DFT results

formula; symmetry; system; functional; remark; result; measured
CuAl2-type Ta₂Ni; I4/mcm; (001)-plane biaxial strain: +3%; DFT-r2SCAN; -; mean atomic volume 16.1 Å^3/atom; unstrained Ta2Ni (I4/mcm): volume = 15.55 Å³/atom (diffraction)
ScSbO₄; Cmmm; -; PET-OMAD-S (machine-learned potential); without LO-TO splitting; maximum zone-center phonon frequency (no LO-TO splitting) 736 cm-1; -
Pt₃Ag₂Cu; P-3m1; -; DFT-r2SCAN; -; near-Fermi-level density of states (DOS, window half-width ≈ 0.2 eV) 0.394 states/eV per atom; -
Cs2LiAlCl6; Fm-3m; +2.25% biaxial strain in the (111) plane; PET-OMAD-S+D3(BJ) (machine-learned potential); -; mean atomic volume 24.3 Å^3/atom; -
Cu₂InBSe₄; I-4; -; SG4; -; formation energy -0.22 eV/atom; -
PtNi₃; R-3m; -; DFT-PBEsol; -; magnetization M 0.56 μB/atom; Ni0.75Pt0.25 (alloy): saturation moment per atom = 0.44 μB
Mg₂CaI₆; C2/m; -; rVV10; -; K0 18 GPa; -
Al₅P₄As; I-4m2; at 4 GPa; DFT-r2SCAN; -; relative volume change -4.085 %; -
VTiWSi₆; P2; -; SCAN; doubtful: it includes the strain energy of another functional's geometry; formation energy -0.40 eV/atom; -
ST12 Ge; -; (001)-plane biaxial strain: +1.5%; DFT-r2SCAN; -; "energy difference ΔE with respect to the unstrained lattice 4.901 meV atom⁻¹; mean in-plane stress (negative in compression) 2.428 GPa"; -
In₂Ga₂As₃Sb; P3m1; (0001)-plane biaxial strain: +0.5%; DFT-r2SCAN; -; lowest Γ-point phonon frequency excluding acoustic modes (imaginary reported as negative) 31.02 cm-1; -
RaGa₂Br₆; R3; -; PET-MAD-S 1.6+D3(BJ) (machine-learned potential); -; mean atomic volume 35.4 Å^3/atom; -
BaRuIn₃; Pm-3m; -; SOGGA; -; K0 71 GPa; -
Ti₃W₅; I-4m2; -; DFT-HSE06; -; calculated Eg 0.00 eV; -
W5Cr; P4/mmm; -; DFT-HSE06; -; mean atomic volume 15.1 Å^3/atom; -
CdIn₂SnO₆; R3; +1.5% axial strain in the [1-100] direction; DFT-PBEsol; doubtful; static dielectric constant κ 13.5; -
ThTlInF₆; P-6; (0001)-plane biaxial strain: -1.5%; PET-OMat-S (machine-learned potential); -; mean atomic volume 17.6 Å^3/atom; -
chalcopyrite MgSiN₂; -; +4.5% [110] uniaxial strain, lateral dimensions fixed; GAM; -; "energy difference ΔE with respect to the unstrained lattice 19.45 meV atom⁻¹; stress along the uniaxial loading direction (positive for tension) 12.83 GPa"; -
SrPbFeNbO₆; F-43m; -; PET-OMat-S (machine-learned potential); not the ground state; "GH 78.45 GPa; Young's modulus (Voigt–Reuss–Hill average) 207.4 GPa; maximum zone-centre vibrational frequency of the computational cell 871.6 cm-1; Voigt-Reuss-Hill Poisson ratio ν_VRH 0.322; longitudinal wave velocity of the polycrystalline aggregate 6.492 km s⁻¹; isotropic aggregate VS 3.329 km s⁻¹"; -
WPt₂Ni; Pmmm; -; DFT (LDA); -; mean atomic volume 13.8 Å^3/atom; -
r-BN; R3m; -; DD-RSH-CAM; -; calculated Eg 6.45 eV; optical gap = 5.95 eV (3-layer polytype, 8 K, micro-photoluminescence)
InAlPAs; Pmm2; (001)-plane biaxial strain: +3%; PET-OMAD-S (machine-learned potential); -; "average κL at 300 K 21.34 W/(m K); isotopically pure lattice thermal conductivity κ_pure at 300 K, averaged over x, y and z 21.38 W/(m K)"; -
KZn₂Cd₂As₃; R-3m; -; DFT-HSE06; -; calculated Eg 0.00 eV; -
LiPdP; F-43m; -; DFT-r2SCAN; -; "near-Fermi-level density of states (DOS, window half-width ≈ 0.2 eV) 0.507 states/eV per atom; ⟨vF⟩ 7.431 10⁵ m/s; direction-averaged ωp 7.248 eV; direction-averaged ρλ 7.344 10⁻¹⁶ Ω m²"; -
V₅Co; Cmmm; -; DFT-HSE06; -; formation energy -0.01 eV/atom; -
CsMgBeF₅; P1; -; DFT-HSE06; -; formation energy -3.36 eV/atom; -
LiSr₂AgO₄; P4/mmm; -; HSEsol; -; calculated Eg 2.44 eV; -
YScCu₂O₄; P-3m1; -; DFT-r2SCAN; -; static dielectric constant κ 12.8; -
PtPdCuSn; I-4m2; -; DFT-HSE06; -; formation energy -0.55 eV/atom; -
TiAlO₃; R-3; -; r²SCAN+rVV10; -; magnetization M 0.20 μB/atom; -
Li₂TlAsS₄; I-42m; -; OFR2; -; calculated lowest direct band-gap energy E_dir 1.493 eV; -
CdHgZn₂Te₄; P-42m; -; DFT-PBEsol; -; "stiffness matrix element C33 61.87 GPa; stiffness matrix element C44 24.99 GPa; maximum zone-centre vibrational frequency of the computational cell 171.4 cm-1; Voigt-Reuss-Hill Poisson ratio ν_VRH 0.325; longitudinal wave velocity of the polycrystalline aggregate 3.307 km s⁻¹; isotropic aggregate VS 1.686 km s⁻¹"; -